Computed values

With MACE-MPA-0 (machine-learned potential), we obtain for Cu1 In1 Zr1 (F-43m, cubic) an incompressibility of 90 GPa.
With PBEsol, we obtain for C3 Nb1 Ta1 V1 (Imm2, orthorhombic) an E_form of -0.57 eV atom⁻¹.
With HSE06, we obtain for Cu2 Ni1 P4 Pt1 Sr4 (Imm2, orthorhombic) (biaxially strained by +1% in the (001) plane) a calculated energy band gap of 0.00 eV.
Measurements on NiWO4 (P2/c) find a highest zone-centre phonon of 887 cm⁻¹ (powder, Raman scattering). Calculations on nickel tungstate (P-1, triclinic) with MACE-MPA-0 (machine-learned potential) (remark: not the ground state; without LO-TO splitting) yield a top zone-centre optical mode of 836 cm^-1.
Calculations on Ba4 Br1 I1 N2 (R-3m, rhombohedral) with r2SCAN yield a mean atomic volume of 30.6 Å³ per atom.
Calculations on La2 O5 Pd2 (P42/m, tetragonal) (under +3% shear between [001] and [110]) with PBEsol (remark: without LO-TO splitting) yield a top zone-centre optical mode of 557 cm^-1.
Calculations on MgLaCuP2 (P3m1) (-0.8% biaxial strain in the (11-20) plane) with PBEsol+D3(BJ) yield a mean atomic volume of 19.2 Å³ per atom.
With optB86b-vdW, we obtain for Se1 Ti2 (P63/mmc, hexagonal) a calculated energy band gap of 0.00 eV.
With LDA, we obtain for Cu3 Ir1 Mg6 Rh2 (C2/m, monoclinic) (under 3 GPa pressure) a calculated energy band gap of 0.00 eV.
With PET-OMAD-S (machine-learned potential), we obtain for As2 Sc3 (R-3m, rhombohedral) (remark: without LO-TO splitting) a top zone-centre optical mode of 344 cm^-1.
Experimentally, Mg2GeO4 (spinel, Fd-3m) has an optical gap of 5.1 eV (film, spectroscopic ellipsometry). With QSGW, we obtain for gamma-magnesium orthogermanate (-1.5% uniaxial deformation along [001]) a calculated minimum direct band gap of 7.502 eV.
Calculations on ZrV4W (F-43m) (at 3 GPa) with PBEsol yield a minimum optical phonon frequency ω_min at the Γ point (imaginary modes negative) of 153.2 cm^-1.